Compound & Space group & System & experimental value & Functional & Formation energy per atom [eV/atom] \\
\hline
SbTi6Tl & Amm2 & no spin & - & r2SCAN & -0.2 \\
C4CaMg3O12 & R32 & - & formation enthalpy -4529.6 kJ/mol (huntite, 298.15 K) & r2SCAN & -2.3 \\
delafossite CuO2Y & R-3m & - & - & r2SCAN & -2.6 \\
B1 cerium monotelluride & - & - & formation enthalpy -336 kJ/mol (calorimetry) & r2SCAN & -1.7 \\
Cd3MgTe4 & Amm2 & - & - & HSE06 & -0.7 \\
ZnAlPS & R3m & - & - & r2SCAN & -0.9 \\
NaIO3 & R3m & - & NaIO3 (Pnma): formation enthalpy -481.8 kJ/mol (298.15 K, National Bureau of Standards evaluation of thermochemical measurements) & r2SCAN & -0.9 \\
Ge2Na2O7Zr & P-1 & - & - & r2SCAN & -2.4 \\
antifluorite dipotassium telluride & - & - & - & r2SCAN & -1.2 \\
palmierite-type strontium orthovanadate & - & - & - & r2SCAN+rVV10 & -3.2 \\
Mg14GaAl & P-6m2 & - & - & r2SCAN & 0.0 \\
hydrated lime & P2_1/c & - & Ca(OH)2 (P-3m1): formation enthalpy -986.09 kJ/mol (single crystal, 298.15 K, solution calorimetry) & r2SCAN+rVV10 & -2.0 \\
BaGe2Rh2 & I4/mmm & - & - & revTPSS & -0.8 \\
Cr4Si7Zr4 & I4/mmm & - & - & r2SCAN & -0.6 \\
Co2Ni3Th & Cmmm & - & - & r2SCAN & -0.2 \\
I4NaSb & C2/m & - & - & r2SCAN+rVV10 & -0.7 \\
FePt5 & Cmmm & - & - & r2SCAN & -0.2 \\
FeTiTe & F-43m & - & - & r2SCAN & -0.4 \\
zinc-blende GeSi & F-43m & - & - & r2SCAN+rVV10 & 0.0 \\
B3BrO9Sr5 & C222_1 & - & - & r2SCAN & -3.0 \\
B2Ca3Ni7 & R-3m & - & - & r2SCAN & -0.3 \\
MnCo3Ge2 & P-3m1 & - & - & r2SCAN & -0.2 \\
Ca2MnO6Ta & P2_1/m & - & - & r2SCAN+U & -3.1 \\
Mn3O6W & R-3 & - & - & r2SCAN+U+rVV10 & -2.1 \\